Computed values

| Compound | Space group | expt. | Method | net magnetization [μ_B/atom] |
|---|---|---|---|---|
| monoclinic K<sub>2</sub>AcPuO<sub>6</sub> | P2<sub>1</sub>/c | - | r²SCAN | 0.00 |
| monoclinic CaSnVO<sub>5</sub> | C2/c | - | r2SCAN+U | 0.00 |
| LaCuF6 | R-3 | - | r²SCAN | 0.00 |
| tetragonal CaFeNiGe<sub>2</sub> | I-4m2 | - | r²SCAN | 0.00 |
| tetragonal WNi<sub>12</sub>Zn<sub>3</sub> | P4/mmm | - | r²SCAN | 0.00 |
| trigonal Mn<sub>2</sub>S<sub>3</sub> | P-31c | - | r²SCAN | 0.00 |
| triclinic Na<sub>2</sub>CoU<sub>2</sub>(C<sub>2</sub>O<sub>4</sub>)<sub>6</sub>·4H<sub>2</sub>O | P-1 | - | r2SCAN+U | 0.13 |
| tetragonal UPTe | I4/mmm | saturation moment per atom 0.4567 μB (5 K, spontaneous moment from easy-axis magnetisation) | r²SCAN | 0.00 |
| orthorhombic NaNi<sub>2</sub>CoF<sub>8</sub> | Cmmm | - | r2SCAN+U | 0.00 |
| rhombohedral K<sub>3</sub>Ac<sub>3</sub>NpO<sub>8</sub> | R-3m | - | r²SCAN | 0.20 |
| tetragonal Ti<sub>2</sub>Ta<sub>2</sub>Co | I4/mmm | - | r²SCAN | 0.00 |
| LaPuCl6 | P-6 | - | r2SCAN+rVV10 | 0.62 |